Simulation summary

crystal & space group & functional & result & expt. \\
\hline
Cs$_{2}$PdCl$_{4}$F & Amm2, orthorhombic & r²SCAN & highest Γ-point phonon frequency without LO–TO splitting 459 cm⁻¹ & - \\
LaAu$_{2}$Ge$_{2}$ & I4/mmm, tetragonal & r²SCAN & highest Γ-point phonon frequency without LO–TO splitting 249 cm⁻¹; wavenumber of the softest optical phonon 13 cm⁻¹; ν(La) for oscillation in unison with its own images 85 cm⁻¹ & - \\
Li$_{2}$CuGe & Fm$\bar{3}$m, cubic & r²SCAN & highest Γ-point phonon frequency without LO–TO splitting 423 cm⁻¹; wavenumber of the softest optical phonon 91 cm⁻¹; root mean square phonon frequency ω$_{rms}$ 295 cm⁻¹ & - \\
Li$_{4}$OsH$_{6}$ & R$\bar{3}$c, rhombohedral & r²SCAN & highest Γ-point phonon frequency without LO–TO splitting 1949 cm⁻¹; wavenumber of the softest optical phonon 122 cm⁻¹; ν(H) for oscillation in unison with its own images 1181 cm⁻¹ & - \\
KLi$_{2}$As & Pmmn, orthorhombic & r²SCAN & highest Γ-point phonon frequency without LO–TO splitting 449 cm⁻¹; ν (strongest Raman line) 289 cm⁻¹; dS/dΩ of the strongest Raman line with ω > 50 cm⁻¹ 1478.7 10⁻⁹ per cm and steradian; combined scattering efficiency of all Raman peaks above 50 cm⁻¹ (longitudinal optical phonons omitted) 2771.8 10⁻⁹ per cm and steradian; area fraction of the most intense Raman band among all bands above 50 cm⁻¹ (excluding longitudinal modes) 53 % & - \\
K$_{2}$Pb$_{2}$S$_{3}$ & I2$_{1}$3, cubic & r²SCAN & highest Γ-point phonon frequency without LO–TO splitting 292 cm⁻¹; position of the strongest IR band 210 cm⁻¹; relative contribution of the strongest band to the total infrared intensity 52 %; integrated molar absorption coefficient of the strongest IR line 1319 km/mol per formula unit; ΣI_IR/V (all modes) 11.38 km/mol per Å³ & - \\
Cs$_{2}$AgYCl$_{6}$ & Fm$\bar{3}$m, cubic & r2SCAN+rVV10 & highest Γ-point phonon frequency without LO–TO splitting 305 cm⁻¹; phonon frequency ω of the strongest Raman-active mode with 120 < ω < 400 cm⁻¹ 305 cm⁻¹; Raman scattering efficiency of the strongest peak in the 120–400 cm⁻¹ range 69.9 10⁻⁹ per cm and steradian; total Raman scattering efficiency in the 120–400 cm⁻¹ range (excluding LO modes) 106.5 10⁻⁹ per cm and steradian; Raman area ratio A$_{peak}$/A$_{total}$ (strongest peak within 120–400 cm⁻¹ over full spectrum) 66 % & - \\
CuInMoO5 & C2 & r²SCAN & highest Γ-point phonon frequency without LO–TO splitting 889 cm⁻¹ & - \\
YRh5 & P6/mmm & r²SCAN & highest Γ-point phonon frequency without LO–TO splitting 274 cm⁻¹; wavenumber of the softest optical phonon -38 cm⁻¹ & - \\
Li$_{2}$MoO$_{3}$(TeO$_{3}$) & R3, rhombohedral & r2SCAN+rVV10 & highest Γ-point phonon frequency without LO–TO splitting 887 cm⁻¹; Raman scattering efficiency of the strongest peak in the 120–400 cm⁻¹ range 930.1 10⁻⁹ per cm and steradian; total Raman scattering efficiency in the 120–400 cm⁻¹ range (excluding LO modes) 2925.1 10⁻⁹ per cm and steradian; Raman area ratio A$_{peak}$/A$_{total}$ (strongest peak within 120–400 cm⁻¹ over full spectrum) 15 % & - \\
NaIO$_{2}$F$_{2}$ & P2/c, monoclinic & r2SCAN+rVV10 & highest Γ-point phonon frequency without LO–TO splitting 885 cm⁻¹; Raman scattering efficiency of the strongest peak in the 120–400 cm⁻¹ range 36.6 10⁻⁹ per cm and steradian; total Raman scattering efficiency in the 120–400 cm⁻¹ range (excluding LO modes) 152.5 10⁻⁹ per cm and steradian; Raman area ratio A$_{peak}$/A$_{total}$ (strongest peak within 120–400 cm⁻¹ over full spectrum) 9 % & - \\
La$_{4}$O$_{5}$F$_{2}$ & R$\bar{3}$m, rhombohedral & r²SCAN & highest Γ-point phonon frequency without LO–TO splitting 521 cm⁻¹; phonon frequency ω of the strongest Raman-active mode with 120 < ω < 400 cm⁻¹ 381 cm⁻¹; Raman scattering efficiency of the strongest peak in the 120–400 cm⁻¹ range 235.2 10⁻⁹ per cm and steradian; total Raman scattering efficiency in the 120–400 cm⁻¹ range (excluding LO modes) 377.6 10⁻⁹ per cm and steradian; Raman area ratio A$_{peak}$/A$_{total}$ (strongest peak within 120–400 cm⁻¹ over full spectrum) 51 % & - \\
CsKHfCl6 & P21/m & r²SCAN & highest Γ-point phonon frequency without LO–TO splitting 335 cm⁻¹; phonon frequency ω of the strongest Raman-active mode with 120 < ω < 400 cm⁻¹ 335 cm⁻¹; Raman scattering efficiency of the strongest peak in the 120–400 cm⁻¹ range 96.0 10⁻⁹ per cm and steradian; total Raman scattering efficiency in the 120–400 cm⁻¹ range (excluding LO modes) 304.7 10⁻⁹ per cm and steradian; Raman area ratio A$_{peak}$/A$_{total}$ (strongest peak within 120–400 cm⁻¹ over full spectrum) 29 % & - \\
KZnPO$_{4}$ & P6$_{3}$, hexagonal & r²SCAN & highest Γ-point phonon frequency without LO–TO splitting 1161 cm⁻¹; position of the strongest IR band 1019 cm⁻¹; relative contribution of the strongest band to the total infrared intensity 47 %; integrated molar absorption coefficient of the strongest IR line 1821 km/mol per formula unit; ΣI_IR/V (all modes) 38.05 km/mol per Å³ & - \\
Ca4BiAsI2 & R-3m & PBEsol & highest Γ-point phonon frequency without LO–TO splitting 217 cm⁻¹ & - \\
BaTi(PO4)2 & C2/m & r²SCAN & highest Γ-point phonon frequency without LO–TO splitting 1182 cm⁻¹; phonon frequency ω of the strongest Raman-active mode with 120 < ω < 400 cm⁻¹ 353 cm⁻¹; Raman scattering efficiency of the strongest peak in the 120–400 cm⁻¹ range 146.3 10⁻⁹ per cm and steradian; total Raman scattering efficiency in the 120–400 cm⁻¹ range (excluding LO modes) 255.6 10⁻⁹ per cm and steradian; Raman area ratio A$_{peak}$/A$_{total}$ (strongest peak within 120–400 cm⁻¹ over full spectrum) 20 % & - \\
LaIn$_{3}$ & Pm$\bar{3}$m, cubic & r²SCAN & highest Γ-point phonon frequency without LO–TO splitting 143 cm⁻¹; wavenumber of the softest optical phonon 69 cm⁻¹; ν(La) for oscillation in unison with its own images 109 cm⁻¹ & - \\
GeBrF & Pna2$_{1}$, orthorhombic & r2SCAN+rVV10 & highest Γ-point phonon frequency without LO–TO splitting 434 cm⁻¹; phonon frequency ω of the strongest Raman-active mode with 120 < ω < 400 cm⁻¹ 200 cm⁻¹; Raman scattering efficiency of the strongest peak in the 120–400 cm⁻¹ range 1115.7 10⁻⁹ per cm and steradian; total Raman scattering efficiency in the 120–400 cm⁻¹ range (excluding LO modes) 1637.2 10⁻⁹ per cm and steradian; Raman area ratio A$_{peak}$/A$_{total}$ (strongest peak within 120–400 cm⁻¹ over full spectrum) 39 % & - \\
LaZr$_{2}$Si$_{2}$ & Cmmm, orthorhombic & r²SCAN & highest Γ-point phonon frequency without LO–TO splitting 373 cm⁻¹; wavenumber of the softest optical phonon 87 cm⁻¹; ν(La) for oscillation in unison with its own images 90 cm⁻¹ & - \\
Li3Pt2Bi2 & P-4m2 & r2SCAN+rVV10 & highest Γ-point phonon frequency without LO–TO splitting 374 cm⁻¹ & - \\
SnIF & Pnma, orthorhombic & r2SCAN+rVV10 & highest Γ-point phonon frequency without LO–TO splitting 303 cm⁻¹ & - \\
K$_{2}$TiF$_{6}$ & P$\bar{3}$m1, trigonal & r²SCAN & highest Γ-point phonon frequency without LO–TO splitting 605 cm⁻¹; phonon frequency ω of the strongest Raman-active mode with 120 < ω < 400 cm⁻¹ 286 cm⁻¹; Raman scattering efficiency of the strongest peak in the 120–400 cm⁻¹ range 31.4 10⁻⁹ per cm and steradian; total Raman scattering efficiency in the 120–400 cm⁻¹ range (excluding LO modes) 54.4 10⁻⁹ per cm and steradian; Raman area ratio A$_{peak}$/A$_{total}$ (strongest peak within 120–400 cm⁻¹ over full spectrum) 25 % & highest zone-centre phonon 614 cm⁻¹ (trigonal, powder, Raman and INS) \\
LiTi$_{4}$Si$_{4}$ & Immm, orthorhombic & r²SCAN & highest Γ-point phonon frequency without LO–TO splitting 585 cm⁻¹; wavenumber of the softest optical phonon 84 cm⁻¹; root mean square phonon frequency ω$_{rms}$ 305 cm⁻¹ & - \\
LuRu$_{3}$Si$_{2}$ & P6/mmm, hexagonal & r²SCAN & highest Γ-point phonon frequency without LO–TO splitting 454 cm⁻¹; wavenumber of the softest optical phonon 62 cm⁻¹; ν(Lu) for oscillation in unison with its own images 70 cm⁻¹ & - \\
CsRb2VO4 & I-42m & r²SCAN & highest Γ-point phonon frequency without LO–TO splitting 825 cm⁻¹; position of the strongest IR band 784 cm⁻¹; relative contribution of the strongest band to the total infrared intensity 55 %; integrated molar absorption coefficient of the strongest IR line 1991 km/mol per formula unit; ΣI_IR/V (all modes) 20.57 km/mol per Å³ & - \\
LaNi2H4 & P6/mmm & r²SCAN & highest Γ-point phonon frequency without LO–TO splitting 1781 cm⁻¹; wavenumber of the softest optical phonon -95 cm⁻¹ & - \\
SrMgIn3 & I-4m2 & r²SCAN & highest Γ-point phonon frequency without LO–TO splitting 203 cm⁻¹; wavenumber of the softest optical phonon 52 cm⁻¹; ν(Sr) for oscillation in unison with its own images 81 cm⁻¹ & - \\
Li$_{2}$AlGe & F$\bar{4}$3m, cubic & r²SCAN & highest Γ-point phonon frequency without LO–TO splitting 342 cm⁻¹; wavenumber of the softest optical phonon 131 cm⁻¹; root mean square phonon frequency ω$_{rms}$ 221 cm⁻¹ & - \\
Sr$_{3}$GaN$_{3}$ & P6$_{3}$/m, hexagonal & r²SCAN & highest Γ-point phonon frequency without LO–TO splitting 593 cm⁻¹; position of the strongest IR band 379 cm⁻¹; relative contribution of the strongest band to the total infrared intensity 44 %; integrated molar absorption coefficient of the strongest IR line 2532 km/mol per formula unit; ΣI_IR/V (all modes) 43.00 km/mol per Å³ & - \\
epsilon-TaN & P$\bar{6}$2m, hexagonal & r²SCAN & highest Γ-point phonon frequency without LO–TO splitting 697 cm⁻¹; wavenumber of the softest optical phonon 150 cm⁻¹; root mean square phonon frequency ω$_{rms}$ 452 cm⁻¹ & - \\
NbOCl3·H2O & P21/m & r²SCAN & highest Γ-point phonon frequency without LO–TO splitting 3619 cm⁻¹; phonon frequency ω of the strongest Raman-active mode with 700 < ω < 1400 cm⁻¹ 708 cm⁻¹; Raman scattering efficiency of the strongest peak in the 700–1400 cm⁻¹ range 1812.5 10⁻⁹ per cm and steradian; total Raman scattering efficiency in the 700–1400 cm⁻¹ range (excluding LO modes) 1813.1 10⁻⁹ per cm and steradian; Raman area ratio A$_{peak}$/A$_{total}$ (strongest peak within 700–1400 cm⁻¹ over full spectrum) 57 % & - \\
t-LaNbO$_{4}$ & - & r²SCAN & highest Γ-point phonon frequency without LO–TO splitting 807 cm⁻¹; Raman scattering efficiency of the strongest peak in the 120–400 cm⁻¹ range 257.6 10⁻⁹ per cm and steradian; total Raman scattering efficiency in the 120–400 cm⁻¹ range (excluding LO modes) 739.0 10⁻⁹ per cm and steradian; Raman area ratio A$_{peak}$/A$_{total}$ (strongest peak within 120–400 cm⁻¹ over full spectrum) 21 % & LaNbO4 (monoclinic fergusonite, C2/c): highest zone-centre phonon 803.4 cm⁻¹ (powder, 300 K, Raman spectroscopy) \\